First-principles data

Ba5Mn2SbO10 (space group I4/mmm) was studied in PBE+U, where its formation energy equals -2.51 eV/atom.
An atomically thin sheet of W3Se4 was studied in SCAN, where its work function equals 4.59 eV.
CuAsBr4 (space group C2/m) was studied in DFT-HSE06, where its theoretical smallest direct gap equals 1.510 eV.
Within PET-MAD-S 1.6 (machine-learned potential), W2AlAgO8 (space group C2/c) is found to have a volume of 11.2 Å³/atom.
Within DFT-PBEsol, CoAgSn8 (space group C222) is found to have a volume of 23.2 Å³/atom.
Within revTPSS, ordered CdS0.5Se0.5 (space group P4/mmm) is found to have a volume of 21.6 Å³/atom.
Within optB88-vdW, Li4AuCuSb2 (space group R3m) is found to have a formation energy of -0.47 eV/atom.
matlockite-type BaFCl was studied in DFT-PBEsol, where its volume equals 22.8 Å³/atom. As measured, it has a volume of 23.25 Å³/atom (diffraction).
Ni3PdGe4 (space group Pm) (uniaxial strain ∥ [100]: -0.8%) was studied in revPBE, where its volume equals 14.8 Å³/atom.
Within DFT-PBEsol, BaAl2HfO6 (space group P21/m) is found to have a hole mass (harmonic mean over directions) of 1.399 m_e.
Within WC, TiTaAl6 (space group Cmmm) is found to have a density of states within about 0.2 eV of the Fermi level of 0.295 states/eV per atom.
Within DFT-PBE, ordered Ta0.5Nb0.5N (space group P-6m2) (P-6m2-ordered, unlike-pair fraction 25%) is found to have a volume of 10.9 Å³/atom.